First-principles data

| compound | symmetry | system | functional | remark | result | experiment |
|---|---|---|---|---|---|---|
| TiPtZn | Cmcm | on the lattice of HfPtZn | DFT (PBEsol) | - | electron-phonon coupling constant λ 0.827; electrons' mean free path at 300 K 2.637 nm | - |
| Heusler ScAu₂Al | - | - | DFT (r2SCAN) | doubtful: two programs disagree under PBEsol | electron-phonon coupling constant λ 1.440 | electron–phonon coupling constant 0.77 (by McMillan's formula, inverted McMillan formula from Tc and the Debye temperature) |
| LuAuGe | P6₃mc | +2% uniaxial strain along [1-100], other dimensions held | DFT (PBEsol) | doubtful | electron-phonon coupling constant λ 0.155; electrons' mean free path at 300 K 16.88 nm | - |
| ScAlGe | Cmcm | - | DFT (PBEsol) | - | electron-phonon coupling constant λ 0.321; electrons' mean free path at 300 K 10.47 nm | - |
| Rh₂CuAl₅ | Pm | - | DFT (r2SCAN) | - | electron-phonon coupling constant λ 0.250; electrons' mean free path at 300 K 12.19 nm | - |
| RuNi₂Cu | P6̄m2 | -2.25% uniaxial strain along [1-100] | DFT (PBEsol) | - | electron-phonon coupling constant λ 0.279; electrons' mean free path at 300 K 8.034 nm | - |
| A15 Ta | - | - | DFT (PBEsol) | - | electron-phonon coupling constant λ 0.639; electrons' mean free path at 300 K 2.278 nm | Ta (Im-3m): electron–phonon coupling constant 0.69 (empirical, from tunnelling or Tc measurements) |
| HfAl₂Si | Cmcm | - | DFT (PBEsol) | - | electron-phonon coupling constant λ 0.315; electrons' mean free path at 300 K 9.657 nm | - |